1. K4HgAsP (R3m): GW (G0W0 from PBE) calculated band gap Eg 1.7 eV
2. Nb3N5 (Cmcm): DFT-LDA calculated band gap Eg 0.7 eV
3. MgZnO2 (R3m), (11-20) surface, 8.2 Å film: WC calculated band gap Eg 1.9 eV [measured: Mg0.5Zn0.5O (alloy): band gap 4.5 eV (film)]
4. Mg6Al2ScGaO12 (Pm): B3LYP calculated band gap Eg 5.4 eV
5. K2NaSbS4 (I-42m): r2SCAN meta-GGA calculated band gap Eg 2.7 eV
6. β-NiH, (001) facet, thickness t = 5.6 Å: PW91 calculated band gap Eg 0.0 eV
7. CoP2 (P21/c): r2SCAN0 calculated band gap Eg 1.7 eV [measured: band gap 0.34 eV (powder, temperature dependence of resistivity)]
8. ordered YSc0.5In0.5N2 (Cm): optB88-vdW calculated band gap Eg 1.0 eV